Formula, Space group, System, observed, Theory, Remark, Calculated smallest valence-to-conduction band gap at the same k-point [eV]
Al4PAs2Sb, Cm, on the lattice of Ga4PAs2Sb, -, PBE, -, 0.963
W2TeO9, "Cmmm, No. 65", uniaxial [001] strain of -2.4%, -, HSE06@PBE, -, 3.089
lanthanum tantalate (LaTaO4), "I-4m2, No. 119", uniaxial [110] strain of +1%, -, HSE06@PBE, -, 4.766
GaAlAsSb, Pmm2, -, -, HSE06@PBE, -, 0.903
sodium chloride (NaCl), -, at the lattice parameters of NaBr, unstrained NaCl (Fm-3m): band gap 9.0 eV (approximate value), GW (G₀W₀@PBE), -, 7.451
Al2BiLaO6, "I-42m, No. 121", -, -, revTPSS, -, 2.613
AlGa2ScO6, "Cm, No. 8", under biaxial strain of +4.5% in the (001) plane, -, LDA, -, 2.739
Sn2SSe3, P3m1, -, -, HSE06@PBE, -, 1.601
K2O6BrCl, R3m, -, -, HSEsol, -, 5.831
MgZn2O3, P3m1, -, "MgZn2O3 (alloy, P63mc): band gap 3.99 eV (film, optical transmission)", r²SCAN0, -, 3.922
ordered Sn0.5Ge0.5O2, "Cmmm, No. 65", [100]–[001] shear strain: +1.5%, -, PBE, doubtful: the result may owe much to the strain of another method's geometry, 1.026
Rb4PtPdC4, P-3m1, on the lattice of Cs4PtPdC4, -, PBEsol, -, 1.152
AlInSe3, "C2/m, No. 12", uniaxial [100] strain of +1.5%, -, HSE06@PBE, -, 0.841
cubic tungsten trioxide, -, -, "WO3 (P21/c): smallest direct gap 3.5 eV (direct optical gap, photoelectrochemical)", HSE06@PBE, -, 3.235
HfZrS2Se2, P-3m1, -, -, PBEsol, doubtful: the gap is so narrow that the bands may be crossed or inverted, 0.649
AlIn2N3, "P-3m1, No. 164", uniaxial [11-20] strain of +2.4%, -, HSE06@PBE, -, 1.777
B1 lithium chloride, -, at 3 GPa, "LiCl (NaCl structure, Fm-3m) at ambient pressure: band gap 9.5 eV (approximate value)", r2SCAN, -, 7.945
epsilon-iron monosilicide, "P2_13, No. 198", uniaxial [001] strain of +0.8%, "unstrained FeSi (P213): smallest direct gap 0.08 eV (single crystal, 4.2 K, infrared reflectivity and THz spectroscopy)", HSE06, "doubtful: the step to a band edge, which was taken from another method's bands, may not hold here", 1.435
GeTi2O6, "C2, No. 5", at the lattice parameters of HfTi2O6, -, r2SCAN, -, 3.723
ordered AlAs0.5Sb0.5, "R3m, No. 160", under biaxial strain of +2% in the (11-20) plane, -, LDA, doubtful: the gap is so narrow that the bands may be crossed or inverted, 0.016
CdGeSi2O7, C2, -, -, PBE, -, 2.944
ZnCaCl4, "P2/m, No. 10", -, -, LDA, -, 3.480
Al4PAs3, Pmm2, +2.25% biaxial strain in the (001) plane, -, r2SCAN, -, 1.567
ordered Sn0.5Ge0.5O, "P4/nmm, No. 129", -, -, PBE0@PBE, -, 2.155